Simulation summary

[DFT-PBEsol] FePt6Ni (P4/mmm): volume = 14 Å³/atom
[DFT-PBEsol] Ta2TiWCo8 (P-4m2), at 2 GPa: volume = 12 Å³/atom
[DFT-r2SCAN] NaAlSiO4 (I-4), I-4 ordering, 33% unlike pairs: volume = 13 Å³/atom [lab value: NaAlSiO4 (P32): volume 13.44 Å³/atom (300 K, diffraction)]
[PBEsol+U] PbGe3SSe3 (Cm): volume = 23 Å³/atom
[rev-vdW-DF2] PI5 (P4/nmm), at 8 GPa: volume = 31 Å³/atom
[HSE06+D3] SbAs3Se6 (P2_1/m), -1.6% [100] uniaxial strain: volume = 25 Å³/atom
[SevenNet-l3i5 (machine-learned potential)] HfV2N (Cmmm): volume = 13 Å³/atom
[PET-MAD-S 1.6 (machine-learned potential)] TaNbAs2 (Pc): volume = 17 Å³/atom